How well do first-principles methods describe AgCuPO4 (Pbca)?

Volume
- calculated, r2SCAN+U: 12.07 Å³/atom
- calculated, r²SCAN: 12.07 Å³/atom
- measured: 12.03 Å³/atom (diffraction)